A neutral Te vacancy (site 3 of 3) in MgHg3Te4 (space group Pmn21) (32-atom cell) was studied in LAK, where its computed largest spacing between adjacent energy levels near the Fermi level equals 0.885 eV and its computed E_LUMO − E_HOMO equals 0.885 eV.
A Cu-for-Mo substitution in La2MoO6 (space group No. 142) (1/4 substitution) was studied in r2SCAN meta-GGA, where its computed largest spacing between adjacent energy levels near the Fermi level equals 1.869 eV and its computed E_LUMO − E_HOMO equals 0.022 eV. As measured, La2MoO6 (I41/acd) has an optical gap of 3.65 eV (at an unstated temperature, by reflection spectroscopy, on a powder).
A Sb-for-Se substitution in Ag2InGaSe2Te2 (space group No. 5) (1/8 substitution) was studied in HSE06 hybrid DFT, where its computed largest spacing between adjacent energy levels near the Fermi level equals 0.485 eV, its computed E_LUMO − E_HOMO equals 0.485 eV, its total spin moment per cell equals 1 Bohr magnetons and its largest single-site spin moment (m_max) equals 0.377 Bohr magnetons.
A neutral Cr vacancy in RbLiCrO4 (space group P31c) (42-atom cell) was studied in GGA-PBEsol, where its computed largest spacing between adjacent energy levels near the Fermi level equals 1.663 eV and its computed E_LUMO − E_HOMO equals 1.663 eV.
The neutral Cd vacancy (site 1 of 2) in YCd2BiO6 (space group No. 146) (40-atom host supercell) was studied in M05-2X, where its computed largest spacing between adjacent energy levels near the Fermi level equals 2.846 eV, its computed E_LUMO − E_HOMO equals 1.278 eV, its total spin moment per cell equals 2 Bohr magnetons and its largest single-site spin moment (m_max) equals 0.376 Bohr magnetons.
Within HSE06 hybrid DFT, an Al-for-Mn substitution in a sheet of CaMnCl4 (1/6 substitution) is found to have a computed largest spacing between adjacent energy levels near the Fermi level of 4.520 eV, a total spin moment per cell of 24 Bohr magnetons and a largest single-site spin moment (m_max) of 4.563 Bohr magnetons.
gamma-yttrium disilicate was studied in r²SCAN+D3(BJ), where its computed largest spacing between adjacent energy levels near the Fermi level equals 5.658 eV and its computed E_LUMO − E_HOMO equals 5.658 eV.
Within DD-r²SCANH, neutral Cu at an interstitial site in NaAlPH (space group No. 186) (72-atom host supercell) (remark: doubtful: the k-mesh, or the interpolation on it, may be too coarse) is found to have a computed largest spacing between adjacent energy levels near the Fermi level of 2.843 eV.
Within r2SCAN meta-GGA, Se substituting for Te in TeO2 (space group C2/c) (1 in 8) is found to have a computed largest spacing between adjacent energy levels near the Fermi level of 3.052 eV and a computed E_LUMO − E_HOMO of 3.052 eV. Experiment gives undoped TeO2 (P43212) a band gap of 3.69 eV (powder, 295 K, diffuse reflectance).
Within HSE06 hybrid DFT, a neutral Pb vacancy in K2PbSeTe (space group P21/m) (40-atom cell) is found to have a computed largest spacing between adjacent energy levels near the Fermi level of 1.470 eV and a largest single-site spin moment (m_max) of 0.747 Bohr magnetons.
Within DD-r²SCANH, a neutral Se antisite on the S site (site 7 of 7) in Cd5Zn3S7Se (space group No. 156) (48-atom host supercell) is found to have a computed largest spacing between adjacent energy levels near the Fermi level of 2.249 eV and a computed E_LUMO − E_HOMO of 2.249 eV.
CdZn2O3 (space group No. 119) was studied in HSE06 hybrid DFT, where its computed largest spacing between adjacent energy levels near the Fermi level equals 1.696 eV and its computed E_LUMO − E_HOMO equals 1.696 eV.
Within DD-r²SCANH, LiPbBr3 (space group No. 11) is found to have a computed largest spacing between adjacent energy levels near the Fermi level of 5.114 eV and a computed E_LUMO − E_HOMO of 5.114 eV.
A neutral Ge vacancy (site 1 of 4) in SnGe4S2Te3 (space group Cm) (30-atom cell) was studied in HSE06 hybrid DFT, where its computed largest spacing between adjacent energy levels near the Fermi level equals 0.542 eV and its computed E_LUMO − E_HOMO equals 0.000 eV.
Within HSE06+D3(BJ), In2TeSe (space group P-6m2) is found to have a computed largest spacing between adjacent energy levels near the Fermi level of 0.704 eV and a computed E_LUMO − E_HOMO of 0.704 eV.
A neutral O vacancy (site 1 of 5) in LuScHfO5 (space group Cmc21) (32-atom cell) was studied in optPBE-vdW, where its computed largest spacing between adjacent energy levels near the Fermi level equals 2.911 eV and its computed E_LUMO − E_HOMO equals 1.296 eV.
Within HSE06 hybrid DFT, Cr substituting for Ti in rhombohedral BaTiO3 (space group R3m) (25% Cr) (remark: doubtful) is found to have a computed largest spacing between adjacent energy levels near the Fermi level of 2.529 eV. Measurements on undoped BaTiO3 (P4mm) find a band gap of 3.1 eV (bulk).
Within optB86b-vdW, neutral O at an interstitial site in Mg2CdZnSe4 (space group No. 156) (32-atom host supercell) is found to have a computed largest spacing between adjacent energy levels near the Fermi level of 1.285 eV and a computed E_LUMO − E_HOMO of 1.285 eV.
A Sn-for-Pb substitution in SbPbF7 (space group No. 2) (1/4 substitution) was studied in HSE06 hybrid DFT, where its computed largest spacing between adjacent energy levels near the Fermi level equals 4.465 eV and its computed E_LUMO − E_HOMO equals 4.465 eV.
Within GW (G₀W₀@HSE06), ZnIn2SiO6 (space group No. 148) is found to have a computed largest spacing between adjacent energy levels near the Fermi level of 3.876 eV and a computed E_LUMO − E_HOMO of 3.876 eV.
Cl substituting for As in chalcopyrite MgSiAs2 (space group I-42d) (12.5% Cl) was studied in DFT-LDA, where its computed largest spacing between adjacent energy levels near the Fermi level equals 0.276 eV and its computed E_LUMO − E_HOMO equals 0.276 eV. Measurements on undoped MgSiAs2 (I-42d) find an optical gap of 1.83 eV (at an unstated temperature).
Within HSE06 hybrid DFT, a Nb-for-Ta substitution in Ca2Ta2O7 (calcium pyrotantalate) (space group No. 12) (1/6 substitution) is found to have a computed largest spacing between adjacent energy levels near the Fermi level of 6.002 eV and a computed E_LUMO − E_HOMO of 6.002 eV.
Within HISS, an I-for-S substitution in Ag4TeO4S (space group No. 198) (1/4 substitution) (remark: doubtful) is found to have a computed largest spacing between adjacent energy levels near the Fermi level of 1.284 eV.
The neutral Se vacancy (site 6 of 6) in MgCd2Se3 (space group No. 8) (24-atom host supercell) was studied in HSE06 hybrid DFT, where its computed largest spacing between adjacent energy levels near the Fermi level equals 1.834 eV and its computed E_LUMO − E_HOMO equals 1.834 eV.